Simulation summary

| compound | space group | case | experimental value | theory | volume [Å³/atom] |
|---|---|---|---|---|---|
| BaSr2Ti3O9 | Cmmm | under biaxial strain of +2% in the (001) plane | - | GGA-PBEsol | 12 |
| D023 ZrAl3 | I4/mmm | -2% biaxial strain in the (001) plane | unstrained ZrAl3 (I4/mmm): volume 17.34 Å³/atom (diffraction) | GGA-PBEsol | 17 |
| CdI2-type magnesium dibromide | - | under biaxial strain of -0.5% in the (0001) plane | - | PET-MAD-S 1.6+D3(BJ) (machine-learned potential) | 26 |
| ZrMnSn2 | Pmm2 | spins alternating (010) planes | - | GGA-PBE | 22 |
| Mg2Sn2As3 | R3m | under biaxial strain of -1% in the (10-10) plane | - | GGA-PBE | 24 |
| Si3C2Ge | Imm2 | under biaxial strain of -4.5% in the (001) plane | - | GGA-PBEsol | 12 |
| GaAl2N3 | P63mc | - | - | LDA | 11 |
| bismuth nickel oxide | R3c | - | - | PET-OMAD-S (machine-learned potential) | 11 |
| Al2NP | P-6m2 | - | - | PBE+D3(BJ) | 19 |
| CsInCl2 | Cmcm | - | - | GGA-PBE | 38 |
| W3MoTe8 | Pm | - | - | PBE+D3(BJ) | 24 |
| Cu2SeSO8 | Amm2 | - | - | SevenNet-0 (machine-learned potential) | 12 |